Computed values

| crystal | space group | case | measured | functional | remark | result |
|---|---|---|---|---|---|---|
| hexagonal V3CdMgO8 | P6_3mc | - | - | DFT-r2SCAN | - | largest local magnetic moment (spin contribution) 1.020 μB |
| rhombohedral Al3FeB6O15 | R3 | - | - | PBE+U | - | largest local magnetic moment (spin contribution) 4.330 μB |
| K4CdNi3F12 | R-3m | - | - | DFT-r2SCAN | - | largest local magnetic moment (spin contribution) 1.750 μB |
| tetragonal CrCaF4 | I4/mcm | AFM stacking of FM (101) layers | - | DFT-PBEsol | - | largest local magnetic moment (spin contribution) 2.975 μB; energy relative to the FM-initialized state -1.42 meV per Cr atom |
| monoclinic PbFe7O12 | C2/m | - | - | PBE+U | - | largest local magnetic moment (spin contribution) 4.280 μB |
| monoclinic CrAuO2 | C2/m | - | - | DFT-PBEsol | - | largest local magnetic moment (spin contribution) 2.885 μB |
| MgVPCl | P4/mmm | -2.25% biaxial strain in the (001) plane | - | LDA (VWN) | - | largest local magnetic moment (spin contribution) 2.380 μB |
| triclinic CaB2VO6 | P-1 | - | - | DFT-r2SCAN | - | largest local magnetic moment (spin contribution) 1.010 μB |
| orthorhombic Cr2Ca2O5 | Pbam | under biaxial strain of +2% in the (001) plane | - | DFT-PBEsol | not the ground state | largest local magnetic moment (spin contribution) 2.187 μB; ΔE vs. the undeformed cell 4.833 meV atom⁻¹; mean in-plane normal stress in the tension-positive convention 3.311 GPa |
| Na4CuPdF8 | P-1 | +2.4% biaxial strain in the (001) plane | - | r2SCAN+D3(BJ)-ATM | - | largest local magnetic moment (spin contribution) 0.760 μB |
| cubic Pd2MnSb | Fm-3m | at the lattice parameters of MnNi2Sb | - | DFT-PBEsol | - | largest local magnetic moment (spin contribution) 3.483 μB |
| rhombohedral Mn2BaAs2O8 | R-3 | - | - | DFT-r2SCAN | - | largest local magnetic moment (spin contribution) 4.510 μB |
| CrO | P42/mmc | -1.6% biaxial strain in the (001) plane | - | SCAN | - | largest local magnetic moment (spin contribution) 3.331 μB; ΔE vs. the undeformed cell 3.919 meV atom⁻¹; mean in-plane normal stress in the tension-positive convention -3.136 GPa |
| monoclinic Cr6SrBa2O15 | C2 | - | - | PBE+U | - | largest local magnetic moment (spin contribution) 2.920 μB |
| spinel ferrous chromite | - | - | - | rSCAN | - | largest local magnetic moment (spin contribution) 3.524 μB |
| trigonal Mn2Na2Sb2O7 | P-3m1 | - | - | DFT-r2SCAN | - | largest local magnetic moment (spin contribution) 3.750 μB |
| monoclinic VTi2HfO8 | P2 | under biaxial strain of +1.6% in the (010) plane | - | PBE+U | - | largest local magnetic moment (spin contribution) 1.005 μB |
| Ag2MnI6O18 | P3 | - | - | PBE+U | - | largest local magnetic moment (spin contribution) 3.170 μB |
| rhombohedral AlFeBi2O6 | R3 | - | - | DFT-PBE | - | largest local magnetic moment (spin contribution) 3.957 μB |
| rhombohedral Fe8ZnMn3O16 | R3m | - | - | DFT-r2SCAN | - | largest local magnetic moment (spin contribution) 4.280 μB |
| cubic PdMoSi | F-43m | - | - | DFT-PBE | - | largest local magnetic moment (spin contribution) 1.517 μB |
| α-bismuth iron oxide | - | external pressure of 15 GPa | BiFeO3 (rhombohedrally distorted perovskite, R3c) at ambient pressure: ordered moment 4.11 μB (single crystal, for Fe) | LDA+U | - | largest local magnetic moment (spin contribution) 4.209 μB |
| Zn4BiVO8 | C2/m | - | - | DFT-r2SCAN | - | largest local magnetic moment (spin contribution) 0.820 μB |
| rhombohedral GaAlNd2O6 | R-3 | +3% biaxial strain parallel to (0001), zero out-of-plane strain | - | DFT-PBEsol | - | largest local magnetic moment (spin contribution) 2.837 μB; ΔE vs. the undeformed cell 26.13 meV atom⁻¹; mean in-plane normal stress in the tension-positive convention 12.55 GPa |
| Li3Fe3PdO8 | R-3m | +0.8% biaxial strain in the (0001) plane | - | revTPSS | - | largest local magnetic moment (spin contribution) 4.032 μB |
| yavapaiite-type MoBaP2O8 | - | under biaxial strain of +1% in the (001) plane | unstrained MoBaP2O8 (monoclinic yavapaiite-type, C2/m): ordered moment 1.42 μB (for Mo, 1.5 K, neutron powder diffraction) | DFT (LDA) | - | largest local magnetic moment (spin contribution) 1.548 μB |
| orthorhombic NiBiBaO4 | Pnma | - | - | PBE+U | - | largest local magnetic moment (spin contribution) 2.010 μB |
| monoclinic CrVLi2O4 | C2/m | +1.5% [001] uniaxial strain | - | DFT-PBE | - | largest local magnetic moment (spin contribution) 2.620 μB; ΔE vs. the undeformed cell 1.137 meV atom⁻¹; longitudinal stress in uniaxial tension (+) or compression (−) 3.133 GPa |
| NiClI | - | 2D sheet, under an in-plane biaxial strain of +1% | - | PBE+U | - | largest local magnetic moment (spin contribution) 1.620 μB |
| Ba3FeGe5O14 | P1 | - | - | DFT-r2SCAN | - | largest local magnetic moment (spin contribution) 3.660 μB |
| FePtGe2 | P21 | +2.4% biaxial strain in the (001) plane | - | DFT-r2SCAN | - | largest local magnetic moment (spin contribution) 2.383 μB |
| hexagonal InFeY2 | P6_3cm | - | - | DFT-PBE | - | largest local magnetic moment (spin contribution) 1.780 μB |